- rhombohedral BeZn4S4Te (R3m), under uniaxial strain of -1.2% in the [11-20] direction: r2SCAN meta-GGA V/N 20.1 Å3/atom
- rhombohedral Sc-Co-Ga compound Sc2Co3Ga (R-3m), at p = 2.5 GPa: optPBE-vdW V/N 14.0 Å3/atom
- SrMg2O3 (Immm): DFT-LDA V/N 11.8 Å3/atom
- orthorhombic TiSiO4 (Cmmm): DFT (PBEsol) V/N 9.1 Å3/atom
- monoclinic TeO2 (C2): DFT (PBEsol) V/N 14.9 Å3/atom [lab value: TeO2 (P41212): volume 14.66 Å³/atom (diffraction)]
- tetragonal SiS2 (I-42d): PET-OMat-S (machine-learned potential) V/N 23.3 Å3/atom [lab value: volume 21.34 Å³/atom (diffraction)]
- tetragonal potassium lithium selenide KLiSe (P4/nmm), at p = 1.5 GPa: PET-OMat-S+D3(BJ) (machine-learned potential) V/N 22.2 Å3/atom [lab value: KLiSe (P4/nmm) at ambient pressure: volume 24.62 Å³/atom (diffraction)]
- BeCdGe2As4 (I-42m): r2SCAN0+SOC V/N 21.9 Å3/atom
- Ti4ZrN4 (I4/m): HSE06 hybrid DFT V/N 10.9 Å3/atom
- orthorhombic ZnGa2SiN4 (Pmm2): DFT-LDA V/N 10.7 Å3/atom
- tetragonal Fe-Mn-Ni compound FeMn4Ni4 (I4/mmm): MACE-MPA-0 (machine-learned potential) (remark: not the ground state) V/N 11.6 Å3/atom
- monoclinic FrBrCl (C2/m), at p = 4 GPa: r2SCAN meta-GGA V/N 35.0 Å3/atom
- trigonal indium gallium arsenide InGa5As6 (P31m): GFN1-xTB (tight binding) V/N 24.2 Å3/atom
- Cs2SeCl4Br2 (I4/mmm): HSE06 hybrid DFT V/N 34.3 Å3/atom
- trigonal magnesium zinc selenide MgZn2Se3 (P3m1): rSCAN V/N 23.8 Å3/atom
- orthorhombic copper zinc tin selenide Cu2ZnSnSe4 (Pmn2_1): PET-MAD-S 1.6+D3(BJ) (machine-learned potential) V/N 22.8 Å3/atom [lab value: Cu2ZnSnSe4 (I-42m): volume 22.93 Å³/atom (diffraction)]
- TiCu3 (P4/mmm): EAM (force field) (remark: doubtful: it relaxed to a cell whose proportions differ from the given one's by over 8%) V/N 13.5 Å3/atom
- hexagonal nickel gallium oxide NiGaO3 (P6_3/mmc), biaxially strained by -0.5% in the (11-20) plane: DFT (PBEsol) V/N 9.8 Å3/atom
- rhombohedral Sn3TeSe8 (R-3m): r2SCAN+D3(BJ)-ATM V/N 27.2 Å3/atom
- hexagonal lithium gold silicide LiAuSi2 (P-6m2): DFT (PBEsol) V/N 29.2 Å3/atom
- triclinic barium lanthanum ruthenium oxide Ba2LaRuO6 (P-1), biaxially strained by -0.5% in the (100) plane: HSE06 hybrid DFT (remark: not the ground state) V/N 15.5 Å3/atom [lab value: unstrained Ba2LaRuO6 (P-1): volume 15.59 Å³/atom (diffraction)]
- rhombohedral MgCd4S2Se3 (R3m): r2SCAN meta-GGA V/N 26.9 Å3/atom
- rhombohedral NaCaMgInBr6 (R3): MACE-MPA-0 (machine-learned potential) V/N 32.0 Å3/atom
- monoclinic barium platinum arsenide BaPtAs2 (P2/m): BEEF-vdW V/N 26.4 Å3/atom